compound  symmetry  system  method  remark  volume [Å³ per atom]  measured
Zr$_3$CuZn$_2$  P4mm, #99  -  MACE-MPA-0 (machine-learned potential)  -  18.3  -
Cs2HgClBr3  Immm  -1% biaxial strain in the (100) plane  PET-OMAD-S (machine-learned potential)  -  36.8  -
ordered Sn$_{0.4375}$Ge$_{0.5625}$  P3m1, #156  -  HSE06  -  28.1  -
CoCuAl  I4mm  -1.2% uniaxial strain along [110]  PBEsol  -  11.5  -
ZnSb$_2$S  R3m, #160  -  PET-OMAD-S+D3(BJ) (machine-learned potential)  -  25.0  -
BaVN3  Cmcm  at 4 GPa  r²SCAN+SOC  -  15.0  -
CdMnTe$_2$  Pmm2, #25  -  r²SCAN+rVV10  not the ground state  33.1  -
AgAlS2  P3m1  -  SOGGA  -  17.6  volume = 18.14 Å³/atom (diffraction)
PbO  Pnma  at 3 GPa  rev-vdW-DF2  doubtful  17.3  PbO (P4/nmm) at ambient pressure: volume = 19.64 Å³/atom (diffraction)
CoNi$_7$  Fm$\bar{3}$m, #225  -  TM  -  10.5  -
SrPdH$_6$  R$\bar{3}$m, #166  uniaxial strain ε = -2.25% along [0001]  r2SCAN  -  10.2  -
FeB-type HfSi  Pnma, #62  -  HISS  -  16.8  volume = 16.97 Å³/atom (diffraction)
Al$_4$P$_3$N  P$\bar{4}$3m, #215  -  r2SCAN  -  17.4  -
AlSbO$_4$  Cmcm, #63  -  r2SCAN  -  11.5  -
Rb$_2$SCl$_4$IBr  I4mm, #107  -  PBEsol  -  29.3  -
CuAuZnSiSe4  I-4  -  PBEsol  -  22.0  -
As$_2$Se$_3$  R$\bar{3}$m, #166  +3.6% equibiaxial strain in (0001)  rev-vdW-DF2  -  23.9  unstrained As2Se3 (P21/c): volume = 25.93 Å³/atom (diffraction)
Pb3SnSeTe3  P4/mmm  -  LDA  -  30.9  -
BeCd3Te4  Amm2  -  LC-ωPBE  -  30.2  -
BaSrSn2Se4  P2/m  -  PBEsol  -  29.7  -
Pb$_2$Zn$_2$Se$_3$Te  Cm, #8  -  r²SCAN+rVV10  -  28.3  -
Sc4SbTe4  C2/m  -3% uniaxial strain along [001]  HSE06  -  27.3  -
PbRhCl$_6$  R$\bar{3}$m, #166  -  r2SCAN  -  31.7  -
ScGaZnO4  R3m  +0.75% biaxial strain in the (0001) plane  SevenNet-0+D3(BJ) (machine-learned potential)  -  11.5  -
SnGe5Si2  Cmm2  -  TPSS  -  24.2  -
AuAlSe$_2$  I$\bar{4}$2d, #122  -  PBEsol  -  23.8  -
Zr$_2$PtAl$_3$  P3m1, #156  -  BLYP  -  19.5  -
fcc Au  -  uniaxial strain ε = -1.5% along [001]  PBEsol  doubtful: the k-mesh, or the interpolation on it, may be too coarse  17.0  unstrained Au (Fm-3m): volume = 16.88 Å³/atom (293 K, diffraction)
Hg$_2$SnGeSb$_4$  I$\bar{4}$, #82  -  SCAN+rVV10  -  32.1  -
ordered InP$_{0.2}$As$_{0.8}$  I$\bar{4}$, #82  -  r2SCAN  -  27.9  -
Ni$_2$CuSn  I4/mmm, #139  +1% equibiaxial strain in (001)  r²SCAN+rVV10  -  12.8  unstrained Ni2CuSn (Fm-3m): volume = 13.05 Å³/atom (diffraction)
Si3C  P-4m2  +1.6% biaxial strain in the (001) plane  PBEsol+D3(BJ)  -  14.5  -